First-principles data

crystal; symmetry; theory; remark; result; lab value
cubic Ag7Li; Fm-3m, cubic; GFN1-xTB (tight binding); -; "shear modulus (Hill average) 21.86 GPa; Young's modulus (Hill average) 60.88 GPa; elastic constant C11 112.8 GPa; elastic constant C12 85.18 GPa; elastic constant C44 29.73 GPa"; -
K2AuFeH6; P4/mmm; PET-OMat-S (machine-learned potential); -; "shear modulus (Hill average) 25.37 GPa; Young's modulus (Hill average) 61.55 GPa; elastic constant C11 104.8 GPa; elastic constant C12 20.64 GPa; elastic constant C13 16.59 GPa; elastic constant C33 39.56 GPa"; -
hexagonal AlBNSb; P-6m2, hexagonal; PBE+D3(BJ); -; "shear modulus (Hill average) 31.58 GPa; Young's modulus (Hill average) 82.40 GPa; elastic constant C11 307.3 GPa; elastic constant C12 134.5 GPa; elastic constant C13 7.95 GPa; elastic constant C33 38.37 GPa"; -
trigonal InScYN3; P3m1, trigonal; PBE; -; "shear modulus (Hill average) 95.89 GPa; Young's modulus (Hill average) 242.1 GPa; elastic constant C11 328.2 GPa; elastic constant C12 102.7 GPa; elastic constant C13 85.03 GPa"; -
monoclinic NbSi5C5Sn; Pm, monoclinic; SevenNet-l3i5 (machine-learned potential); -; "shear modulus (Hill average) 53.25 GPa; Young's modulus (Hill average) 137.9 GPa"; -
orthorhombic Cu2AgPt; Pmm2, orthorhombic; PET-OMat-S (machine-learned potential); -; "shear modulus (Hill average) 44.17 GPa; Young's modulus (Hill average) 119.9 GPa; Poisson's ratio (Hill average) 0.357; longitudinal speed of sound in a polycrystal 4.022 km/s; transverse speed of sound in a polycrystal 1.894 km/s; elastic Debye temperature 260.3 K"; -
monoclinic In2GeHfO7; Cm, monoclinic; SevenNet-0 (machine-learned potential); -; "shear modulus (Hill average) 37.35 GPa; Young's modulus (Hill average) 100.8 GPa; Poisson's ratio (Hill average) 0.349; longitudinal speed of sound in a polycrystal 5.112 km/s; transverse speed of sound in a polycrystal 2.462 km/s; elastic Debye temperature 337.8 K"; -
SiGe; P63/mmc; PET-OMat-S (machine-learned potential); -; "shear modulus (Hill average) 14.36 GPa; Young's modulus (Hill average) 39.84 GPa; energy relative to the P3m1 structure 363.1 meV/atom; Poisson's ratio (Hill average) 0.387; longitudinal speed of sound in a polycrystal 4.144 km/s; transverse speed of sound in a polycrystal 1.778 km/s"; -
TiN; -; PET-OMAD-S (machine-learned potential); -; "shear modulus (Hill average) 167.0 GPa; Young's modulus (Hill average) 418.8 GPa; elastic constant C11 595.5 GPa; elastic constant C12 127.5 GPa; elastic constant C44 132.9 GPa; Poisson's ratio (Hill average) 0.254"; shear modulus 192 GPa (cubic), Young's modulus 350 GPa, C11 631 GPa (cubic), C12 171 GPa (cubic), C44 163 GPa (cubic), Poisson's ratio 0.23 (298 K)
trigonal AlIn2AsSb2; P3m1, trigonal; PET-OMat-S (machine-learned potential); -; "shear modulus (Hill average) 20.38 GPa; Young's modulus (Hill average) 52.65 GPa; elastic constant C11 70.27 GPa; elastic constant C12 28.32 GPa; elastic constant C13 25.10 GPa; elastic constant C33 82.59 GPa"; -
rhombohedral MgPbSSe; R3m, rhombohedral; SevenNet-l3i5 (machine-learned potential); -; "shear modulus (Hill average) 26.29 GPa; Young's modulus (Hill average) 67.74 GPa; elastic constant C11 85.18 GPa; elastic constant C12 37.78 GPa; elastic constant C13 36.65 GPa; elastic constant C33 87.84 GPa"; -
Ga2Ni2Sn; P4/mbm; SevenNet-0 (machine-learned potential); -; "shear modulus (Hill average) 20.71 GPa; Young's modulus (Hill average) 58.76 GPa; elastic constant C11 143.0 GPa; elastic constant C12 102.7 GPa; elastic constant C13 107.8 GPa; elastic constant C33 163.8 GPa"; -
monoclinic Al3PAsSb; Cm, monoclinic; PBE+D4; -; "shear modulus (Hill average) 39.06 GPa; Young's modulus (Hill average) 98.71 GPa; Poisson's ratio (Hill average) 0.264; Vickers hardness (empirical estimate) 5.898 GPa; longitudinal speed of sound in a polycrystal 5.822 km/s"; -
tetragonal SrMnAsBi; I4/mmm, tetragonal; PET-OMat-S (machine-learned potential); -; "shear modulus (Hill average) 20.95 GPa; Young's modulus (Hill average) 43.86 GPa; elastic constant C11 57.50 GPa; elastic constant C12 1.97 GPa; elastic constant C13 3.97 GPa; elastic constant C33 22.59 GPa"; -
trigonal ZnCdBeSe3; P3m1, trigonal; MACE-MPA-0 (machine-learned potential); -; "shear modulus (Hill average) 22.18 GPa; Young's modulus (Hill average) 58.74 GPa; elastic constant C11 86.79 GPa; elastic constant C12 40.86 GPa; elastic constant C13 32.98 GPa; elastic constant C33 116.2 GPa"; -
LiNbCl3; P63/mmc; SevenNet-l3i5 (machine-learned potential); -; "shear modulus (Hill average) 5.83 GPa; Young's modulus (Hill average) 16.17 GPa; elastic constant C11 42.16 GPa; elastic constant C12 30.14 GPa; elastic constant C13 12.64 GPa; elastic constant C33 28.68 GPa"; -
CsCl-type FeV; -; CHGNet 0.3.0 (machine-learned potential); -; "shear modulus (Hill average) 29.51 GPa; Young's modulus (Hill average) 84.74 GPa; elastic constant C11 258.4 GPa; elastic constant C12 200.1 GPa; elastic constant C44 29.76 GPa; Poisson's ratio (Hill average) 0.436"; shear modulus 65.6 GPa (ultrasonic pulse-echo)
ThCoAl4; Cmcm; PET-OMat-S (machine-learned potential); -; "shear modulus (Hill average) 61.70 GPa; Young's modulus (Hill average) 153.4 GPa; Poisson's ratio (Hill average) 0.243; longitudinal speed of sound in a polycrystal 5.462 km/s; transverse speed of sound in a polycrystal 3.181 km/s; elastic Debye temperature 400.1 K"; -
rock salt CdS; Fm-3m, cubic; PBE; -; "shear modulus (Hill average) 32.47 GPa; Young's modulus (Hill average) 84.74 GPa; elastic constant C11 116.9 GPa; elastic constant C12 50.06 GPa; elastic constant C44 31.85 GPa"; "CdS (P63mc): Young's modulus 45 GPa; CdS (hexagonal, P63mc): shear modulus 15 GPa (293 K, polycrystal average from single-crystal data)"
trigonal ordered AlAs0.5Sb0.5; P3m1, trigonal; PET-OMat-S+D3(BJ) (machine-learned potential); -; "shear modulus (Hill average) 31.73 GPa; Young's modulus (Hill average) 81.17 GPa; elastic constant C11 107.5 GPa; elastic constant C12 39.22 GPa; elastic constant C13 33.98 GPa; elastic constant C33 121.8 GPa"; -
cubic BiSe; Fm-3m, cubic; PET-OMat-S (machine-learned potential); -; "shear modulus (Hill average) 14.63 GPa; Young's modulus (Hill average) 41.17 GPa; elastic constant C11 162.0 GPa; elastic constant C12 29.78 GPa; elastic constant C44 1.25 GPa; Poisson's ratio (Hill average) 0.407"; -
rhombohedral ordered TiS1.75Se0.25; R3m, rhombohedral; PBE; doubtful; "shear modulus (Hill average) 26.41 GPa; Young's modulus (Hill average) 65.89 GPa; elastic constant C11 82.10 GPa; elastic constant C12 26.30 GPa; elastic constant C13 20.83 GPa; elastic constant C33 91.36 GPa"; -
C3Si; P-4m2; PBEsol; -; "shear modulus (Hill average) 263.9 GPa; Young's modulus (Hill average) 607.1 GPa; elastic constant C11 655.4 GPa; elastic constant C12 25.28 GPa; elastic constant C13 143.5 GPa"; -
cubic TaPbO3; Pm-3m, cubic; MACE-MPA-0 (machine-learned potential); -; "shear modulus (Hill average) 60.93 GPa; Young's modulus (Hill average) 164.3 GPa; elastic constant C11 295.5 GPa; elastic constant C12 123.2 GPa; elastic constant C44 48.20 GPa; Poisson's ratio (Hill average) 0.348"; -
hexagonal ordered Ge1.5Si0.5C; P6_3/mmc, hexagonal; PET-OMAD-S (machine-learned potential); -; "shear modulus (Hill average) 57.98 GPa; Young's modulus (Hill average) 145.5 GPa; elastic constant C11 211.6 GPa; elastic constant C12 60.42 GPa; elastic constant C13 43.07 GPa; elastic constant C33 180.5 GPa"; -
VFeB8; P2/m; MACE-MPA-0 (machine-learned potential); -; "shear modulus (Hill average) 221.8 GPa; Young's modulus (Hill average) 528.9 GPa"; -
tetragonal CuCrTe2; P4/mmm, tetragonal; PET-OMat-S (machine-learned potential); -; "shear modulus (Hill average) 23.46 GPa; Young's modulus (Hill average) 62.66 GPa; elastic constant C11 98.43 GPa; elastic constant C12 58.56 GPa; elastic constant C13 32.11 GPa; elastic constant C33 127.8 GPa"; -
tetragonal GaCuTe2; I4_1/amd, tetragonal; PET-MAD-S 1.6 (machine-learned potential); -; "shear modulus (Hill average) 29.31 GPa; Young's modulus (Hill average) 75.84 GPa; energy relative to the I-42d structure 266.4 meV/atom; Poisson's ratio (Hill average) 0.294; longitudinal speed of sound in a polycrystal 3.761 km/s; transverse speed of sound in a polycrystal 2.033 km/s"; "GaCuTe2 (I-42d): longitudinal speed of sound 3.98 km/s (roughly, by ultrasonic pulses), transverse speed of sound 2.12 km/s (by ultrasonic pulses); GaCuTe2 (chalcopyrite, I-42d): Young's modulus 60.4 GPa (ultrasound)"
orthorhombic FeMgF4; Cmmm, orthorhombic; PET-OMat-S (machine-learned potential); -; "shear modulus (Hill average) 38.35 GPa; Young's modulus (Hill average) 101.0 GPa"; -
orthorhombic ordered Ta0.5Nb0.5P; Imm2, orthorhombic; PET-MAD-S 1.6 (machine-learned potential); -; "shear modulus (Hill average) 97.85 GPa; Young's modulus (Hill average) 246.4 GPa; Poisson's ratio (Hill average) 0.259; longitudinal speed of sound in a polycrystal 5.848 km/s; transverse speed of sound in a polycrystal 3.335 km/s; elastic Debye temperature 439.3 K"; -
trigonal Ga2InN3; P3m1, trigonal; LDA; -; "shear modulus (Hill average) 83.70 GPa; Young's modulus (Hill average) 216.8 GPa; elastic constant C11 292.7 GPa; elastic constant C12 118.9 GPa; elastic constant C13 102.0 GPa"; -
cubic ZnInH3; Pm-3m, cubic; PET-OMat-S (machine-learned potential); doubtful: the cell is unstable against strain in DFT; "shear modulus (Hill average) 13.69 GPa; Young's modulus (Hill average) 37.58 GPa; elastic constant C11 57.86 GPa; elastic constant C12 44.90 GPa; elastic constant C44 22.47 GPa"; -